DFT results

| Formula | Symmetry | Case | measured | Method | Remark | Result |
|---|---|---|---|---|---|---|
| scheelite-type CaSeO4 | - | - | - | HSEsol | - | calculated band gap Eg 5.5 eV |
| MnNi4Cu3 | P4/mmm | - | - | PET-OMat-S (machine-learned potential) | - | elastic stiffness constant C44 110.9 GPa; maximum zone-centre phonon frequency ω_max of the modelled cell 279.0 cm⁻¹; Poisson's ratio (Voigt–Reuss–Hill average) 0.266; longitudinal wave speed cL in a polycrystal 4.983 km s⁻¹; transverse elastic wave velocity in the polycrystal 2.812 km s⁻¹; ΘD (elastic) 414.8 K |
| SiS2 | - | atomically thin sheet, parallel-stacked bilayer with S directly above non-interfacial S | - | rVV10 | - | interlayer binding energy of the bilayer 0.338 J/m² |
| FePdNi2 | P4/mmm, #123 | - | - | RPA@PBEsol | doubtful: it includes the strain energy of another functional's geometry | formation enthalpy -0.1 eV/atom |
| Mg3ZnSe4 | P-43m | - | - | HSE06 | - | threshold energy for strong absorption (10 per micrometer) 4.287 eV; optical reflectance for 589 nm light 14.49 %; n(589 nm) 2.229; optical constant k at λ = 589 nm 0.000; n(193 nm) 2.817; optical constant k at λ = 193 nm 1.601 |
| Ni2Pd2Si | Cmmm, #65 | 3/3 superlattice | - | r²SCAN | - | optical reflectance for 589 nm light 57.35 %; n(589 nm) 2.522; optical constant k at λ = 589 nm 3.354; n(193 nm) 1.236; optical constant k at λ = 193 nm 1.756 |
| rock-salt PbSe | Fm-3m, #225 | - | shear modulus = 25.3 GPa (300 K, from measured sound speeds, ultrasonic pulse-echo), Young's modulus = 64.8 GPa, C11 = 123.7 GPa (300 K), C12 = 19.3 GPa (300 K), C44 = 15.9 GPa (300 K), Poisson's ratio = 0.29 (rock salt, ultrasonic sound velocity) | GAM | - | GH 23.80 GPa; Young's modulus (Voigt–Reuss–Hill average) 59.16 GPa; elastic stiffness constant C11 86.63 GPa; elastic stiffness constant C12 14.21 GPa; elastic stiffness constant C44 17.86 GPa; Poisson's ratio (Voigt–Reuss–Hill average) 0.243 |
| Sn2Ge2SeSTe2 | Pm, #6 | 1/1 superlattice | - | r²SCAN | - | V/N 28 Å³/atom |
| FeNi4 | I4/m, #87 | - | - | LDA | - | electronic DOS in a window of about ±0.4 eV centered on the Fermi energy 1.215 states/eV per atom; spin polarization around the Fermi energy -53.91 %; largest local magnetic moment (spin contribution) 2.634 μB |
| D019 Ti3Sn | - | - | - | LDA | doubtful: it includes the strain energy of another functional's geometry | formation enthalpy -0.3 eV/atom |
| In2Se2TeS | C2/m, #12 | 2/2 superlattice | - | sX-LDA | doubtful: the gap is so narrow that the bands may be crossed or inverted | calculated band gap Eg 0.1 eV |
| HfTiZnN | P2/m, #10 | 1/1 superlattice | - | WC | - | electronic DOS in a window of about ±0.4 eV centered on the Fermi energy 0.509 states/eV per atom |